Computed values

NbTi5O12 (space group C2/m), -2.4% biaxial strain in the (001) plane
functional: GGA-PBEsol
E_strained − E_unstrained: 16.65 meV/atom
mean in-plane stress σ∥ (positive = tensile): -10.50 GPa

iron monoxide (space group Fm-3m, cubic), started as R-3m
functional: GGA-PBE
average DOS within approximately ±0.2 eV of the Fermi level: 0.635 states/eV per atom
mean Fermi velocity ⟨vF⟩: 3.187 10⁵ m/s
spin polarization near the Fermi level: -95.99 %
highest spin magnetic moment among all atomic sites: 3.585 μB
observed: ordered moment 4.03 μB (for Fe, for the composition Fe₀.₉₉O, at 8 K, by neutron diffraction, on a powder)

InBNSb (space group P3m1)
functional: r²SCAN
atomic volume: 17 Å^3/atom

Si2GeO6 (space group C2)
functional: rigid-ion Morse (force field)
atomic volume: 14 Å^3/atom

RuSi2 (space group Fm-3m, cubic)
functional: PET-OMat-S (machine-learned potential)
bulk elastic modulus: 168 GPa

MgZn2O3 (space group Imm2, orthorhombic)
functional: HSE06@PBE
calculated direct band gap: 3.143 eV
observed: MgZn2O3 (alloy, P63mc): band gap 3.99 eV (film, optical transmission)

CSiO4 (space group F-43m, cubic)
functional: GGA-PBEsol
atomic volume: 13 Å^3/atom

SnSi7 (space group P-43m, cubic)
functional: GFN1-xTB (tight binding)
atomic volume: 23 Å^3/atom

Pt3TeSe5 (space group P3m1, trigonal)
functional: r2SCAN+D3(BJ)
atomic volume: 21 Å^3/atom

Mn3Fe2Ni5 (space group P4/mmm, tetragonal)
functional: GGA-PBE
total magnetic moment per atom: 2.0 μB per atom

HfZrS4 (space group P21/m)
functional: GLLB-SC
calculated energy gap: 1.9 eV

LaMnSi2 (space group Cmcm, orthorhombic), +3.6% biaxial strain in the (100) plane, other dimensions held
functional: LAK
total magnetic moment per atom: 0.9 μB per atom
observed: unstrained LaMnSi2 (Cmcm): saturation moment per atom 0.45 μB (powder, 4.2 K, magnetisation extrapolated to infinite field)

EuLi2Ag3 (space group Cmmm, orthorhombic)
functional: GGA-PBEsol
ΔEf: -0.2 eV per atom

Ag3Cu3Sn2 (space group Pm, monoclinic)
functional: PET-OMAD-S (machine-learned potential)
lowest optical-branch frequency at the BZ center (negative for an imaginary mode): 63.86 cm-1

Ge7Sn (space group P3m1, trigonal), +3% biaxial strain in the (0001) plane
functional: HSE03
remark: doubtful: the step to a band edge, which was taken from another method's bands, may not hold here
calculated energy gap: 0.0 eV
observed: Ge7Sn (alloy, Fd-3m): band gap 0.44 eV (film, 295 K, micro-photoluminescence peak of the direct band-edge emission)

Cs2BaPbBr6 (space group P4/mmm, tetragonal), on the lattice of Cs2BaPbI6
functional: HSE06@PBE
calculated energy gap: 3.3 eV

In5AlN6 (space group Cm, monoclinic)
functional: WC
calculated energy gap: 0.1 eV

Ga4Se3Te3 (space group Cm, monoclinic)
functional: PBE+D3(BJ)
mean distance between the Ga site and its first-shell neighbors: 2.711 Å

WTeO6 (space group R-3, rhombohedral)
functional: DFT-LDA
calculated energy gap: 1.9 eV

CoNi3 (space group R-3m), -1.5% uniaxial strain along [0001]
functional: GGA-PBEsol
total magnetic moment per atom: 0.9 μB per atom
observed: unstrained Co0.25Ni0.75 (alloy, Fm-3m): saturation moment per atom 0.89 μB

Hf3S4Se2, free-standing 2D crystal, -1.5% biaxial strain in its plane
functional: HSE06@PBE
ionization energy: 6.3 eV

EuZn2Ge2 (space group P4/nmm, tetragonal), +3% biaxial strain in the (110) plane
functional: GGA-PBEsol
cell length a: 4.283 Å
c-axis length: 10.72 Å
mass per unit volume: 7.238 g/cm³
average distance from each atom to its closest neighbor: 2.658 Å
shortest Eu–X distance (X in the first shell): 3.194 Å
longest center-to-vertex distance in the Eu coordination polyhedron: 3.432 Å
observed: unstrained EuZn2Ge2 (P4/nmm): a = 4.309, c = 10.793 Å (single crystal, single-crystal X-ray diffraction)

AuAgBr2 (space group R3m, rhombohedral)
functional: GGA-PBEsol
ΔEf: -0.1 eV per atom

cubic SrTiO3 (space group Pm-3m), +1.5% biaxial strain in the (111) plane
functional: GGA-PBEsol
remark: without LO-TO splitting
highest Γ-point phonon frequency: 518 cm-1
observed: unstrained SrTiO3 (cubic perovskite, Pm-3m): highest zone-centre phonon 546 cm⁻¹ (earlier experimental reports)

δ-MoN (space group P63mc)
functional: SCAN
average DOS within approximately ±0.4 eV of the Fermi level: 0.379 states/eV per atom

GaAlP2 (space group Pmc21)
functional: PBE+D3(BJ)
CBM effective mass: 0.31 m_e

Zr2TiSiO8 (space group I-4, tetragonal)
functional: MACE-MPA-0+D3(BJ) (machine-learned potential)
ΔEf: -3.3 eV per atom

Sn3ZnO4 (space group R3m, rhombohedral)
functional: rev-vdW-DF2
cell length a: 3.740 Å
c-axis length: 33.65 Å
mass per unit volume: 5.931 g/cm³
average distance from each atom to its closest neighbor: 2.153 Å
shortest Zn–X distance (X in the first shell): 2.011 Å
longest center-to-vertex distance in the Zn coordination polyhedron: 2.178 Å

Mg5ZnO6 (space group C2/m), +1.5% shear strain between [001] and [010]
functional: GGA-PBEsol
calculated energy gap: 3.5 eV

AgCu2In (space group P3m1, trigonal)
functional: PET-MAD-S 1.6 (machine-learned potential)
ΔEf: 0.1 eV per atom

TaNb3N4 (space group Pmm2, orthorhombic), -1% biaxial strain in the (001) plane
functional: PET-MAD-S 1.6 (machine-learned potential)
atomic volume: 11 Å^3/atom

CdHgSe2 (space group P3m1), -1.5% uniaxial strain along [1-100]
functional: Stillinger-Weber (force field)
remark: without LO-TO splitting
highest Γ-point phonon frequency: 251 cm-1